DFT results

| Formula | Symmetry | System | Theory | Remark | Result | observed |
|---|---|---|---|---|---|---|
| MnFeSe2F2 | Pm | - | DFT-LDA | - | magnetic moment 1.14 μB per atom | - |
| Ag2TcFCl5 | No. 107 | - | DFT (PBEsol) | without LO-TO splitting | highest zone-center phonon 604 cm⁻¹ | - |
| MoCoGaC | P-6m2 | - | HSE06 hybrid DFT | - | calculated band gap 0.00 eV | - |
| LaMnGe | No. 129 | ε_[001] = -1%, uniaxial | BEEF-vdW | - | density of states within about 0.2 eV of the Fermi level 0.874 states/eV per atom; spin polarisation near the Fermi level -65.30 %; largest spin moment on one atom 2.191 μB; energy relative to the unstrained cell 0.386 meV/atom; uniaxial stress, positive in tension -0.371 GPa | unstrained LaMnGe (P4/nmm): ordered moment = 2.41 μB (for Mn, 280 K, neutron powder diffraction) |
| Rb2CaMgSb2 | No. 115 | - | PET-OMat-S+D3(BJ) (machine-learned potential) | without LO-TO splitting | highest zone-center phonon 221 cm⁻¹ | - |
| Al3In2As2Sb3 | No. 8 | - | optB88-vdW | - | calculated band gap 0.59 eV | - |
| NiRuF6 | No. 149 | - | DFT (PBEsol) | - | density of states within about 0.2 eV of the Fermi level 0.587 states/eV per atom; spin polarisation near the Fermi level -99.91 %; largest spin moment on one atom 1.642 μB | - |
| MgHfTiAg | No. 99 | - | PET-MAD-S 1.6 (machine-learned potential) | - | elastic constant C44 65.60 GPa; Poisson's ratio (Hill average) 0.295; longitudinal speed of sound in a polycrystal 4.049 km/s; transverse speed of sound in a polycrystal 2.183 km/s; elastic Debye temperature 270.4 K | - |
| Ca4N2HBr | R-3m | on the lattice of Sr4N2HBr | r2SCAN meta-GGA | - | mean distance to the nearest neighbour 2.700 Å; mean distance from the Ca site to its first shell of neighbours 2.696 Å | - |
| CdZr2Mo | No. 123 | - | PET-OMat-S (machine-learned potential) | - | bulk modulus 98 GPa | - |
| Ti5Mo4Al | P4/mmm | - | r²SCAN-L | - | density of states within about 0.2 eV of the Fermi level 1.350 states/eV per atom | - |
| Au2CdSiS3Te | No. 8 | - | DFT (PBEsol) | doubtful: it relaxed to a cell whose proportions differ from the given one's by over 8% | calculated band gap 0.12 eV | - |